DFT results

[DFT-PBEsol] ordered Ta0.25Nb0.75P (space group P1), C2 configuration: atomic volume = 15.5 Å³ per atom
[DFT-PBEsol] KLaZrBiO6 (space group F-43m): density of states within about 0.2 eV of the Fermi energy = 0.218 states/eV per atom
[PET-MAD-S 1.6+D3(BJ) (machine-learned potential)] rock salt silver bromide, (111) biaxial strain, ε_∥ = +1%, ε_⊥ = 0: strain energy = 1.500 meV/atom, half-trace of the in-plane stress tensor (compression negative) = 0.953 GPa
[DFT-PBEsol] indium phosphide, (001) biaxial strain, ε_∥ = +2.4%, ε_⊥ = 0: avg. NN distance r_NN = 2.586 angstrom, smallest first-neighbour distance of phosphorus = 2.586 angstrom, longest P bond length in the first coordination shell = 2.586 angstrom
[GLLB-SC] GeSi2O6 (space group C2/c): calculated smallest valence-to-conduction band gap at the same k-point = 6.606 eV
[PET-OMAD-S (machine-learned potential)] Pt3Cd3Al2 (space group Pmm2): lowest Γ-point phonon frequency excluding acoustic modes (imaginary reported as negative) = 39.91 cm-1
[DFT-PBEsol] TaNb2C3 (space group P2/m): calculated E_g = 0.00 eV
[DFT (LDA)] zinc blende gallium bismuthide (space group F-43m) (remark: without LO-TO splitting): maximum zone-center phonon frequency (no LO-TO splitting) = 185 cm-1
[DFT-PBE] Ba2Mg3MnCd4 (space group P4/nmm): lattice parameter a = 4.737 angstrom, cell parameter along the c axis = 25.80 angstrom
[DFT-PBE] lithium iron phosphate (space group Fdd2): net spin moment = 0.57 Bohr magnetons per atom; vs expt.: LiFePO4 (orthorhombic olivine, Pnma): saturation moment per atom 0.6286 μB (single crystal, in a saturating field, 5 K, pulsed-field magnetization)
[DFT-PBE] ordered Sr0.5Ca0.5RuO3 (space group I-42m): density of states within about 0.2 eV of the Fermi energy = 0.461 states/eV per atom, degree of spin polarisation around E_F = -45.57 %, maximum local spin moment = 1.333 μB
[DFT-PBEsol] MgSnO3 (space group Pca21): ΔE_f = -2.14 eV per atom
[WC] sodium oxide (space group Pn-3m) (remark: without LO-TO splitting): maximum zone-center phonon frequency (no LO-TO splitting) = 438 cm-1
[GFN1-xTB (tight binding)] ordered AlP0.5As0.5 (space group P3m1), +3% uniaxial deformation along [0001], cell otherwise fixed: strain energy = 7.370 meV/atom, uniaxial tensile stress (negative in compression) = 3.539 GPa
[HSE06@PBE] ordered Ge0.5Si2.5N4 (space group Pm), (001) in-plane biaxial strain of +1.5%: calculated E_g = 5.17 eV
[DFT (LDA)] Li2NbOsO6 (space group R3): ΔE_f = -2.26 eV per atom
[EAM (force field)] ZrGa2-type TiAl2, (001) in-plane biaxial strain of -1.2% (remark: without LO-TO splitting): maximum zone-center phonon frequency (no LO-TO splitting) = 402 cm-1
[DFT-PBE] Ba3Mg2Hf3As10 (space group Amm2), fixed Ba3Mg2Hf3Sb10 cell: avg. NN distance r_NN = 2.723 angstrom, average As-site bond length (first coordination sphere) = 3.067 angstrom
[DFT-PBE] GeBi2Te4, 2D sheet, both in-plane lattice constants changed by +6%: avg. NN distance r_NN = 3.097 angstrom, thickness t measured between outermost atomic centres = 10.70 angstrom, smallest first-neighbour distance of germanium = 2.938 angstrom, longest Ge bond length in the first coordination shell = 2.938 angstrom
[PBE+D3(BJ)] Li2As3 (space group C2/m) (remark: doubtful): average electron effective mass = 0.25 m₀
[DFT-PBE] Ta3W2Ru5 (space group P2/m), P = 4 GPa: lattice parameter a = 6.930 angstrom, b = 2.984 angstrom, cell parameter along the c axis = 7.511 angstrom, crystallographic density D_x = 15.28 g/cm3, avg. NN distance r_NN = 2.629 angstrom, smallest first-neighbour distance of tungsten = 2.621 angstrom
[PBE+U] CsYCrO4 (space group Pbcm): atomic volume = 15.6 Å³ per atom
[PBE+D3(BJ)] 1T-iridium ditelluride: ab-plane ρ × λ = 10.69 10⁻¹⁶ Ω m², c-axis resistivity–mean free path product = 17.86 10⁻¹⁶ Ω m²
[MACE-MPA-0 (machine-learned potential)] YBiV2O8 (space group I-4): bulk elastic modulus = 135 GPa
[RPBE] ordered TiCl1.5I1.5 (space group Pm), +2.25% [010] uniaxial strain: net spin moment = 0.00 Bohr magnetons per atom
[HSE06@PBE] SiO2 (space group P6222), +1% biaxial strain in the (11-20) plane: calculated E_g = 7.46 eV; vs expt.: unstrained SiO2 (phase not stated): band gap 9.0 eV (indirect)
[DFT-PBEsol] RbNaMgF4 (space group P4/mmm): crystallographic density D_x = 2.938 g/cm3, avg. NN distance r_NN = 2.182 angstrom, lattice parameter a = 4.144 angstrom, cell parameter along the c axis = 6.872 angstrom, ⟨d_NN⟩ (Na site, 4-fold coordination) = 2.072 angstrom
[hybrid DFT (HSE06)] ordered Cd0.75Zn0.25Se (space group P3m1), +3% [11-20] uniaxial strain: calculated smallest valence-to-conduction band gap at the same k-point = 1.645 eV
[PBEsol+SOC] Pb3SSe2 (space group P-3m1): density of states within about 0.2 eV of the Fermi energy = 0.369 states/eV per atom
[DFT-PBEsol] ordered Sc0.5In0.25Ga0.125Al0.125N (space group Cm), +4.5% uniaxial deformation along [010], cell otherwise fixed: avg. NN distance r_NN = 2.168 angstrom, smallest first-neighbour distance of nitrogen = 2.078 angstrom, longest N bond length in the first coordination shell = 2.371 angstrom
[LAK] TiWAlC (space group P-6m2), at 8 GPa: density of states within about 0.2 eV of the Fermi energy = 0.517 states/eV per atom
[DFT (r2SCAN)] cubic zirconium nitride, (001) in-plane biaxial strain of -1%: atomic volume = 11.9 Å³ per atom; vs expt.: unstrained ZrN (Fm-3m): volume 11.99 Å³/atom (diffraction)